| Crystal | Space group | System | Method | Remark | Result | experimental value |
|---|---|---|---|---|---|---|
| HfIn2 | P4/mmm | point defect Hg_{In}, 1 in 16 | DFT (PBEsol) | - | DOS within ~0.4 eV of EF 0.688 states/eV per atom | - |
| Pd6CuZn2 | Fmmm | (100) surface plane, 8.0 Å film | HSEsol | - | electron work function 5.0 eV | - |
| HfPd3 | R-3m | - | TM | doubtful: it includes the strain energy of another functional's geometry | E_form -0.8 eV/atom | HfPd3 (P63/mmc): formation enthalpy -354 kJ/mol |
| γ′-Ni3Al | Pm-3m | - | DFT-LDA | doubtful: it includes the strain energy of another functional's geometry | E_form -0.5 eV/atom | formation enthalpy -36.6 kcal/mol (L1_2) |
| Pt5AgSi | P4/mmm | - | r2SCAN meta-GGA | - | unit-cell parameter a 3.921 Å; lattice parameter c 7.116 Å | - |
| Cs2CaCd2S4 | C2/m | (010) surface plane, 6.3 Å film | HSE12 | doubtful: the cell's symmetry or starting geometry may have kept it from a lower structure | IP 4.4 eV | - |
| In7AlP2Sb6 | Pm | point defect Mg_{In} (site 3 of 7), 1 in 14 | r2SCAN meta-GGA | - | ΔE_sub -0.1 eV | - |
| Co5Pt4Ni4 | I4/m | - | PET-OMat-S (machine-learned potential) | - | lowest zone-centre optic mode frequency (negative when imaginary) 89.90 cm-1 | - |
| Mg2BiPO6 | Cmcm | point defect S_{O} (4-fold site), 1 in 24 | DFT (PBEsol) | - | ΔE_sub 3.6 eV | - |
| KAg3CdC6N6 | P312 | point defect H_{i} (q = 0), 34-atom cell | mBEEF | - | M_tot per cell 1 Bohr magnetons; largest local spin magnetic moment μ_spin 0.352 Bohr magnetons | - |
| Ga5Al3N8 | R3m | O substituting for N (site 3 of 8), 12.5% O | r2SCAN meta-GGA | - | computed largest gap near EF 0.942 eV; computed highest occupied to lowest unoccupied eigenvalue gap 0.000 eV | - |
| Al5PAsSb3 | R3m | point defect Ge_{Al} (next to 3 P and 1 Sb), 1 in 20 | r2SCAN+rVV10 | doubtful: the moment doesn't fit the electron count, so bands are partly filled on this k-mesh | computed highest occupied to lowest unoccupied eigenvalue gap 0.000 eV | - |
| Zn4SSe3 | Amm2 | - | DFT-LDA | - | computed largest gap near EF 1.161 eV; computed highest occupied to lowest unoccupied eigenvalue gap 1.161 eV | - |
| BaIn4Ge2 | P4_2/mnm | - | HSE12 | - | DOS within ~0.4 eV of EF 0.400 states/eV per atom | - |
| V2MoPd | P4/mmm | (110) surface plane, 6.5 Å film | HSE06 hybrid DFT | - | computed bandgap 0.0 eV | - |
| CaZn2Al2 | P4/nmm | (110) surface plane, 4.1 Å film | DFT-LDA | doubtful: it includes the strain energy of another functional's geometry | surface energy σ 1.1 J/m² | - |